{"compound": "Pb2HfZrO6", "space_group": "P4mm", "system": "-1.6% biaxial strain in the (110) plane", "method": "r2SCAN", "strain normal to the (110) plane [%]": 1.063}
{"compound": "CdHgSSe", "space_group": "No. 156", "method": "PBE", "lowest optical phonon at the zone centre (negative if imaginary) [cm⁻¹]": 22.16}
{"compound": "Ti2N2O", "space_group": "No. 36", "method": "r2SCAN", "formation energy [eV per atom]": -2.04}
{"compound": "LiBaF3", "space_group": "Pm-3m", "method": "PBE+D3", "bulk modulus [GPa]": 71, "measured": "bulk modulus 74.24 GPa (cubic, 293 K, adiabatic, from single-crystal elastic constants, ultrasonic pulse)"}
{"compound": "orthorhombic tridymite (SiO2)", "space_group": "No. 20", "system": "-0.8% axial strain in the [100] direction", "method": "r2SCAN", "lowest optical phonon at the zone centre (negative if imaginary) [cm⁻¹]": 52.81}
{"compound": "8H-SiC", "space_group": "P63mc", "system": "started as P63mc", "method": "PET-MAD-S 1.6 (machine-learned potential)", "bulk modulus [GPa]": 205, "measured": "SiC (phase not stated): bulk modulus 226 GPa (ceramic, ultrasonic pulse-echo)"}
{"compound": "zinc-blende HgSe", "space_group": "F-43m", "system": "-1.2% biaxial strain in the (111) plane", "method": "PBEsol+D3(BJ)-ATM", "volume [Å³ per atom]": 27.7, "measured": "unstrained HgSe (F-43m): volume 27.98 Å³/atom (diffraction)"}
{"compound": "In4TeSeS2", "space_group": "P3m1", "system": "P3m1 order with 0% unlike pairs", "method": "LDA", "remark": "doubtful: it includes the strain energy of another functional's geometry", "energy relative to the P3m1 order with 12% unlike pairs [meV/atom]": -0.515}
{"compound": "InGaBi2", "space_group": "No. 115", "method": "PBEsol", "remark": "doubtful", "density of states within about 0.2 eV of the Fermi level [states/eV per atom]": 0.116}
{"compound": "CoAuCu", "space_group": "No. 156", "method": "rSCAN", "magnetic moment [μB per atom]": 0.00}
{"compound": "cubic VN", "method": "PW91", "remark": "without LO-TO splitting", "highest zone-center phonon [cm⁻¹]": 360}
{"compound": "EuAg5", "space_group": "No. 191", "system": "(0001) in-plane biaxial strain of +1%", "method": "PBE", "lattice constant a [Å]": 5.728, "lattice constant c [Å]": 4.656, "density [g/cm³]": 8.678, "mean distance to the nearest neighbour [Å]": 2.931, "shortest distance from Eu to its first shell of neighbours [Å]": 3.307, "longest distance from Eu to its first shell of neighbours [Å]": 3.691, "measured": "unstrained EuAg5 (CaCu5 type, P6/mmm): a = 5.62, c = 4.644 Å (powder)"}